GGA-PBE run on monoclinic Sc₂GeSiO₇ in Cm, pressure: 8 GPa finished: lowest zone-center optical phonon frequency (negative if imaginary) = 111.3 cm^-1, relative permittivity εr (electronic contribution, averaged over directions) = 3.704, zero-frequency electronic refractive index (directional average) = 1.924
MACE-MPA-0 (machine-learned potential) run on rock-salt CdS in Fm3̄m finished: isotropic shear modulus μ (Hill approximation) = 30.65 GPa, modulus of elasticity (Hill average) = 80.40 GPa, stiffness matrix element C11 = 113.3 GPa, stiffness matrix element C12 = 50.07 GPa, stiffness matrix element C44 = 30.01 GPa, Hill-averaged Poisson ratio = 0.312; vs experiment: CdS (P63mc): Poisson's ratio = 0.38; CdS (hexagonal, P63mc): shear modulus = 15 GPa (293 K, polycrystal average from single-crystal data), Young's modulus = 42 GPa (polycrystal, 293 K)
LDA run on rhombohedral Cd₆Se₅Te in R3, +1% [0001] uniaxial strain finished: computed minimum direct band gap = 0.395 eV
PET-OMat-S (machine-learned potential) run on Na3BiO4 in I-42m finished: stiffness matrix element C44 = 24.93 GPa, Hill-averaged Poisson ratio = 0.326, longitudinal wave velocity of the polycrystalline aggregate = 3.930 km/s, transverse sound velocity vt of the polycrystalline aggregate = 1.996 km/s, Debye temperature derived from elastic moduli = 255.2 K
r²SCAN run on m-HfO₂, under biaxial strain of -1.2% in the (001) plane finished: first-shell Hf bond distance (max.) = 2.253 Å, lattice strain Δd/d0 of the (001) planes = 1.201 %
SCAN run on L12 NbZn₃ finished: near-Fermi-level density of states (DOS, window half-width ≈ 0.2 eV) = 0.319 states/eV per atom, average electron speed at the Fermi level = 5.820 10⁵ m/s
GGA-PBE run on orthorhombic CoMnFeSn₂ in Pbcm finished: V/N = 16.4 Å3/atom
r²SCAN run on BAlAsSb in P3m1 finished: computed energy band gap = 0.00 eV
r²SCAN run on antifluorite Mg₂Sn in Fm3̄m finished: K0 = 47 GPa; vs experiment: bulk modulus = 41.3 GPa (single crystal, from measured single-crystal elastic constants)
MACE-MPA-0 (machine-learned potential) run on tetragonal Na₂SrV₄O₁₂ in P4/nbm, -1.5% [110] uniaxial strain finished: V/N = 15.6 Å3/atom; vs experiment: unstrained Na2SrV4O12 (P4/nbm): volume = 14.77 Å³/atom (diffraction)
GGA-PBEsol run on orthorhombic HfTiSe₄ in Cmmm finished: E_f = -1.07 eV atom⁻¹
PW91 run on orthorhombic TiVGe₂ in Cmmm (remark: doubtful: it includes the strain energy of another functional's geometry) finished: E_f = -0.25 eV atom⁻¹
r²SCAN run on trigonal Nb₂B in P3̄m1, lattice fixed to that of Nb₂C finished: computed energy band gap = 0.00 eV
r2SCAN+D3(BJ) run on K2CdF2Cl2 in P4/mmm finished: effective mass of electrons = 0.50 mₑ
RPBE run on CeZr in R-3m finished: computed energy band gap = 0.00 eV
LAK run on NaCl-type AlAs, under biaxial strain of +1.5% in the (001) plane finished: V/N = 18.9 Å3/atom; vs experiment: unstrained AlAs (F-43m): volume = 22.67 Å³/atom (diffraction)
SevenNet-0+D3(BJ) (machine-learned potential) run on rhombohedral Ga₂TeSe in R3m, pressure: 8 GPa (remark: without LO-TO splitting) finished: highest-frequency Γ mode without LO–TO splitting = 337 cm^-1
r²SCAN run on trigonal GaAlBi₂ in P3m1, lattice fixed to that of GaAlSb₂ finished: K0 = 67 GPa
GGA-PBEsol run on orthorhombic BaZnOS in Cmcm, +3.6% (100) biaxial strain, out-of-plane dimension fixed finished: energy relative to the unstrained structure = 20.61 meV atom⁻¹, avg. in-plane stress (+ = tension) = 4.854 GPa
r2SCAN+rVV10 run on rhombohedral SnHfO₃ in R3̄, under biaxial strain of +3% in the (0001) plane finished: V/N = 17.3 Å3/atom
revPBE run on cubic SrTiO₃, pressure: 2 GPa (remark: doubtful) finished: reciprocal of the direction-averaged inverse hole effective mass = 1.204 mₑ
EAM (force field) run on cubic FePd in Pm3̄m (remark: not the ground state) finished: isotropic shear modulus μ (Hill approximation) = 42.67 GPa, modulus of elasticity (Hill average) = 118.2 GPa, stiffness matrix element C11 = 186.7 GPa, stiffness matrix element C12 = 162.0 GPa, stiffness matrix element C44 = 91.29 GPa, Hill-averaged Poisson ratio = 0.384
rev-vdW-DF2 run on PbSSe4 in Pmn21, on the lattice of CdSSe4 finished: mean NN distance = 2.431 Å, average distance from the Pb site to its 5 nearest neighbors = 3.048 Å
MACE-MPA-0 (machine-learned potential) run on monoclinic Ga₃SbN₄ in Cm finished: lowest zone-center optical phonon frequency (negative if imaginary) = 61.00 cm^-1
GGA-PBEsol run on tetragonal YZn₄Al₈ in I4/mmm finished: near-Fermi-level density of states (DOS, window half-width ≈ 0.4 eV) = 0.442 states/eV per atom
GGA-PBEsol run on monoclinic Na₂Ag₃Cl₅ in C2/m, under biaxial strain of -1% in the (100) plane finished: first-shell Na bond distance (max.) = 2.812 Å, lattice strain Δd/d0 of the (100) planes = 1.254 %
optB88-vdW run on rhombohedral CaSrF₄ in R3̄m finished: E_f = -4.45 eV atom⁻¹
GGA-PBEsol run on trigonal TaWCrC in P3̄m1, uniaxial ε_[0001] = +2.4%, ε⊥ = 0 finished: near-Fermi-level density of states (DOS, window half-width ≈ 0.2 eV) = 0.867 states/eV per atom
HSE06+D3(BJ)-ATM run on 3R-ScCuO₂, [112̄0]–[11̄00] shear strain: +0.75% finished: computed energy band gap = 3.58 eV; vs experiment: unstrained ScCuO2 (3-layer polytype, R-3m): optical gap = 3.88 eV (powder, UV-vis absorption spectra)
GGA-PBEsol run on rhombohedral GaAlAs₂ in R3m, -2.4% (0001) biaxial strain, out-of-plane dimension fixed (remark: doubtful) finished: static dielectric constant ε0 = 12.8
r²SCAN run on orthorhombic LuGe₂ in Cmmm, under biaxial strain of +1% in the (100) plane finished: a-axis lattice constant = 3.854 Å, cell length b = 15.90 Å, c-axis length = 3.983 Å, calculated density = 8.716 g/cc, mean NN distance = 2.737 Å, shortest Ge–neighbor distance in the first coordination shell = 2.515 Å
LDA run on hexagonal MoWTe₄ in P6̄m2 finished: computed energy band gap = 0.73 eV